First-principles data

PET-OMAD-S (machine-learned potential) gives Au₂CaBaSi₂ (space group #25) (-1.5% uniaxial strain along [001]) an atomic volume of 24 Å³/atom.
LAK predicts that a 2D slab of cadmium dichloride (CdCl₂) (+0.8% biaxial strain in its plane) has an E_vac − E_VBM of 8.6 eV.
DFT (PBE) gives Ga₃PSb₂ (space group #44) a lowest Γ-point phonon frequency excluding acoustic modes (imaginary reported as negative) of 55.59 1/cm.
DFT (PBEsol) gives AlIn₃N₂P₂ (space group #156) a formation enthalpy of -0.1 eV/atom.
SevenNet-l3i5 (machine-learned potential) predicts that beta-YPS (space group #12) (-1% biaxial strain in the (100) plane) has an elastic strain energy of 1.612 meV/atom and a mean in-plane stress (negative in compression) of -1.921 GPa.
DFT (LDA) predicts that Ge₂SiN₄ (space group #9) (-3% uniaxial strain along [010], other dimensions held) has an electron band mass of 0.37 m_0.
PET-OMat-S (machine-learned potential) gives LiTiV2O6 (space group Cm) (-0.8% biaxial strain in the (100) plane) an elastic strain energy of 0.580 meV/atom and a mean in-plane stress (negative in compression) of -1.111 GPa.
DFT (PBEsol) gives ordered HgS₀.₅Se₀.₅ (space group #115) (+1% uniaxial strain along [001]) an average strain perpendicular to the loading direction of -0.430 %.
DFT (PBE) gives ordered NiGe₀.₂₅Si₀.₇₅ (space group #6) (remark: doubtful: it includes the strain energy of another functional's geometry) a formation enthalpy of -0.4 eV/atom.
DFT (PBEsol) gives ordered Ga₀.₇₅Al₀.₂₅As (space group #115) (remark: without LO-TO splitting) an ω_max(Γ) of 376 1/cm.
PET-OMat-S+D3(BJ) (machine-learned potential) gives InP (space group P63mc) (on the lattice of InAs) (remark: without LO-TO splitting) an ω_max(Γ) of 280 1/cm. Experimentally, unstrained InP (zinc blende (B3), F-43m) has a highest zone-centre phonon of 306.9 cm⁻¹ (confocal micro-Raman).
revPBE predicts that Ni₅Pt₃IrFe₃ (space group #47) has a calculated VBM–CBM gap of 0.0 eV.
mBJ gives Ta₂LuYO₈ (space group #5) (+2.4% biaxial strain in the (001) plane, other dimensions held) a hole conductivity effective mass (directional harmonic mean) of 2.268 m_0.
DFT (PBEsol) predicts that SnCdMg₄O₆ (space group #164) has an atomic volume of 11 Å³/atom.
DFT (PBE) gives In₂Tl₂IClBr₂ (space group #99) (-3.6% uniaxial strain along [110], other dimensions held) an elastic strain energy of 3.726 meV/atom and a uniaxial stress σ (positive in tension) of -0.966 GPa.
PET-OMat-S (machine-learned potential) gives CrNbTiN₃ (space group #164) (P-3m1 order with 0% unlike pairs) a formation enthalpy of -1.0 eV/atom.